BiSnInPd3 (R3)
functional: r2SCAN
average volume per atom: 21 Å³/atom

ordered Mg0.5Zn0.5Te (Pmc21), (100) biaxial strain, ε = +2.4%
functional: CHGNet 0.3.0 (machine-learned potential)
average volume per atom: 32 Å³/atom

LaBi2As (C2/m)
functional: PBEsol
average volume per atom: 27 Å³/atom

GaAlY6N2 (Fm-3m)
functional: r2SCAN
average volume per atom: 21 Å³/atom

ordered Sc2In0.5Ga0.5 (Amm2)
functional: PBEsol
average volume per atom: 21 Å³/atom

ordered Cd0.5Mg0.5S (P4/mmm)
functional: PBEsol
average volume per atom: 19 Å³/atom

Ba3Se (R-3m)
functional: HSE06
average volume per atom: 54 Å³/atom

Au2Al2SeS3 (Pm)
functional: r2SCAN+rVV10+SOC
average volume per atom: 23 Å³/atom

Cd2C (Fm-3m)
functional: LDA
average volume per atom: 16 Å³/atom

Zn2OS (I-42d)
functional: HSE06
average volume per atom: 15 Å³/atom

Cd2Hg2ZnS5 (I-4m2)
functional: vdW-DF-cx
average volume per atom: 24 Å³/atom

half-Heusler ZrIrAs (F-43m)
functional: optB88-vdW
average volume per atom: 20 Å³/atom

NaNO3 (R32)
functional: PET-MAD-S 1.6 (machine-learned potential)
average volume per atom: 13 Å³/atom
experiment: NaNO3 (R-3c): volume 12.69 Å³/atom (diffraction)

ZnWN2 (P63/mmc)
functional: PBEsol
average volume per atom: 10 Å³/atom

FeB-type HfSi (Pnma), +1% biaxial strain in the (100) plane
functional: r2SCAN
average volume per atom: 17 Å³/atom
experiment: unstrained HfSi (Pnma): volume 16.97 Å³/atom (diffraction)

Sn2SiSe6 (R-3)
functional: rVV10
average volume per atom: 25 Å³/atom